AuGa2 in Fm-3m was studied in GGA-PBE, where its elastic constant C44 equals 21.76 GPa.

Within SevenNet-l3i5+D3(BJ) (machine-learned potential), InGaSSe in P-6m2 is found to have an elastic constant C44 of 6.14 GPa.

Li2TaNbO6 in R-3 was studied in MACE-MPA-0 (machine-learned potential), where its elastic constant C44 equals 105.3 GPa, its Poisson's ratio (Hill average) equals 0.224, its longitudinal speed of sound in a polycrystal equals 6.816 km/s, its transverse speed of sound in a polycrystal equals 4.063 km/s and its elastic Debye temperature equals 601.6 K.

SrCaS2 in R-3m was studied in MACE-MPA-0 (machine-learned potential), where its elastic constant C44 equals 41.38 GPa, its Poisson's ratio (Hill average) equals 0.230, its longitudinal speed of sound in a polycrystal equals 5.712 km/s, its transverse speed of sound in a polycrystal equals 3.384 km/s and its elastic Debye temperature equals 378.8 K.

Within PET-OMAD-S+D3(BJ) (machine-learned potential), HgBrI in P-4m2 is found to have an elastic constant C44 of 6.01 GPa.

Within MACE-MPA-0 (machine-learned potential), MoSi2-type FeAl2 in I4/mmm is found to have an elastic constant C44 of 149.1 GPa, a Poisson's ratio (Hill average) of 0.219, a longitudinal speed of sound in a polycrystal of 7.434 km/s, a transverse speed of sound in a polycrystal of 4.459 km/s and an elastic Debye temperature of 634.0 K.

Within PET-OMat-S+D3(BJ) (machine-learned potential), Hg2STe in P3m1 is found to have an elastic constant C44 of 6.80 GPa, a Poisson's ratio (Hill average) of 0.406, a longitudinal speed of sound in a polycrystal of 2.712 km/s, a transverse speed of sound in a polycrystal of 1.081 km/s and an elastic Debye temperature of 116.6 K.

Within PET-OMat-S+D3(BJ) (machine-learned potential), InGa3Te4 in P3m1 is found to have an elastic constant C44 of 11.52 GPa and a Poisson's ratio (Hill average) of 0.253.

La2NiAl8 in P4/mmm was studied in MACE-MPA-0 (machine-learned potential), where its elastic constant C44 equals 48.66 GPa.

Within rVV10, Cu in Fm-3m is found to have an elastic constant C44 of 74.18 GPa. As measured, it has a C44 of 75.4 GPa (cubic, single crystal, 298 K).

HfMoN2 in P-3m1 was studied in PET-OMat-S (machine-learned potential), where its elastic constant C44 equals 191.7 GPa, its Poisson's ratio (Hill average) equals 0.262, its longitudinal speed of sound in a polycrystal equals 6.499 km/s, its transverse speed of sound in a polycrystal equals 3.693 km/s and its elastic Debye temperature equals 548.9 K.

Within PET-OMat-S (machine-learned potential), NbP in I41md is found to have an elastic constant C44 of 109.9 GPa, a Poisson's ratio (Hill average) of 0.251, a longitudinal speed of sound in a polycrystal of 7.136 km/s, a transverse speed of sound in a polycrystal of 4.112 km/s and an elastic Debye temperature of 537.6 K. Experiment gives it a C44 of 109 GPa (tetragonal non-centrosymmetric, single crystal, 77 K, ultrasound pulse-echo).